Computed values

BaMoAsO6 (P312); DFT-HSE06; volume: 14 Å³ per atom
Ga2AlAs3 (P3m1); GFN1-xTB (tight binding); volume: 23 Å³ per atom
Rh3Ir (Pm-3m); optB86b-vdW; volume: 14 Å³ per atom
ZnAl2Se4 (zinc aluminum selenide) (I-42m); DFT (LDA); volume: 23 Å³ per atom [expt.: ZnAl2Se4 (I-4): volume 23.58 Å³/atom (diffraction)]